Simulation summary

orthorhombic dysprosium orthoferrite (Pnma) by r²SCAN+U (remark: 4f moments left out) → spin moment per Fe atom 3.93 μB
3C-gallium phosphide by r2SCAN meta-GGA → high-frequency relative permittivity 9.36; vs lab value: electronic permittivity 9.11 (zincblende, 300 K, derived from refractive index data)
rhombohedral thallium(I) oxide (R-3m) by vdW-DF2 → lattice constant a 3.753 Å, unit cell dimension c 40.727 Å; vs lab value: a = 3.516, c = 37.67 Å (trigonal)
BiTeI (P3m1) by r2SCAN meta-GGA → V/N 41 Å³ per atom
RuO2 (Pa-3) by B3LYP → V/N 10 Å³ per atom; vs lab value: RuO2 (P42/mnm): volume 10.45 Å³/atom (diffraction)
zincochromite (zinc chromite) by revPBE (remark: the highest of several) → long-wavelength LO phonon frequency ω_LO 632 cm-1
Ba2YInTe5 (Cmc21) by r²SCAN0 → calculated E_g 2.4 eV; vs lab value: band gap 1.36 eV (powder, diffuse reflectance)
orthorhombic Pb₄V₂O₂₁Se₆ (Fdd2) by LAK → V/N 16 Å³ per atom; vs lab value: volume 15.07 Å³/atom (296 K, diffraction)
monoclinic SnZnLi₂Se₄ (Pc) by BLYP → lattice constant a 6.928 Å, unit cell dimension b 7.275 Å, unit cell dimension c 11.011 Å, β 128.93 °; vs lab value: a = 6.685, b = 7.03 Å (single crystal, 296 K, single-crystal X-ray diffraction, on the paper's own axes)
tetragonal AgTlTe₂ (I-4m2) by vdW-DF2 → ΔH_f -0.1 eV per atom; vs lab value: formation enthalpy -71.51 kJ/mol (298 K, EMF)
2H-tungsten diselenide (P6₃/mmc) by r²SCANh → frequency of the highest optical mode at Γ with LO–TO splitting 315 cm-1
xenotime holmium phosphate by MS2 → isotropic shear modulus 64.9 GPa, tensile modulus (isotropic) 171 GPa, orientation-averaged Poisson's ratio 0.315, elastic constant C11 270 GPa, elastic constant C12 36.4 GPa, elastic constant C13 111 GPa; vs lab value: Young's modulus 170 GPa (polycrystal, 98% dense), Poisson's ratio 0.299 (polycrystal, 98% dense)
hexagonal In₂EuAs₂ (P6₃/mmc) by PBE+D3 → spin moment per Eu atom 6.79 μB
tetragonal dysprosium vanadate (I4₁/amd) by MS2 → bulk elastic modulus 143 GPa; vs lab value: bulk modulus 140 GPa (from the elastic constants)
tetragonal ordered In₀.₅Al₀.₅P (I-42d) by optB88-vdW → ΔH_f -0.5 eV per atom
rhombohedral Sb2Te3 (R-3m) by DFT (PBE) → V/N 36 Å³ per atom; vs lab value: volume 31.97 Å³/atom (302 K, diffraction)
monoclinic lithium azide (C2/m) by DFT-LDA → V/N 10 Å³ per atom
Zn2SiO4 (R-3) by HSE06+D3 → ΔH_f -2.2 eV per atom; vs lab value: formation enthalpy -2.434 eV/atom
xenotime-type lutetium phosphate by RPBE → isotropic shear modulus 61.4 GPa, tensile modulus (isotropic) 158 GPa, orientation-averaged Poisson's ratio 0.286, elastic constant C11 214 GPa, elastic constant C12 24.1 GPa, elastic constant C13 88.7 GPa; vs lab value: shear modulus 73.3 GPa (Hill average of elastic constants measured by Brillouin scattering), Young's modulus 192.1 GPa (Hill average of elastic constants measured by Brillouin scattering), Poisson's ratio 0.31 (Hill average of elastic constants measured by Brillouin scattering), C11 320 GPa (Brillouin scattering), C12 36 GPa (Brillouin scattering), C13 115 GPa (Brillouin scattering)
rutile-type chromium dioxide by HSE06+D3 → θ_Debye 833 K
NaMnF3 (Pnma) by r2SCAN meta-GGA → ΔH_f -3.0 eV per atom
monoclinic Pb₃BiP₃O₁₂ (Cc) by r²SCAN0 → ΔH_f -2.1 eV per atom
GdScO3 (Pnma) by DFT-LDA → V/N 12 Å³ per atom; vs lab value: volume 12.47 Å³/atom (diffraction)
monoclinic Cu₃Ba₂NaS₅ (C2/m) by r²SCANh → calculated direct gap E_g^dir 1.81 eV
PbBrF (P4/nmm) by HSE06 hybrid DFT → V/N 23 Å³ per atom; vs lab value: volume 22.10 Å³/atom (diffraction)
monoclinic SnBaS₂ (P2₁/c), on the r2SCAN+rVV10 structure by G0W0@r²SCAN → calculated direct gap E_g^dir 2.97 eV; vs lab value: band gap 2.4 eV (monoclinic)
monoclinic gallium telluride by BLYP (remark: it relaxed far from the starting structure) → lattice constant a 28.088 Å, unit cell dimension b 4.263 Å, unit cell dimension c 15.289 Å, β 130.51 °; vs lab value: a = 17.404, b = 4.077, c = 10.456 Å (on the paper's own axes)
fcc rhodium metal by HSE06 hybrid DFT → elastic constant C33 475 GPa, elastic constant C44 206 GPa, elastic constant C66 206 GPa; vs lab value: C44 184 GPa (fcc, 300 K)
trirutile-type magnesium tantalate by r2SCAN meta-GGA → static ε_r 31; vs lab value: static permittivity 28 (ceramic, 298 K)
tetragonal silver thiogallate by PBE+D3 (remark: of the electrons alone, at long wavelengths) → n 2.69, birefringence 0.0545; vs lab value: refractive index 2.4 (chalcopyrite, mid-infrared), size of the birefringence 0.054 (ne < no)
cubic perovskite lithium barium fluoride by r2SCAN meta-GGA → static ε_r 13; vs lab value: static permittivity 11.71 (cubic)
cotunnite (lead(II) chloride) by PET-MAD (a learned potential that was trained on r²SCAN), at its own relaxed structure and not DFT's → V/N 27 Å³ per atom; vs lab value: volume 25.91 Å³/atom (diffraction)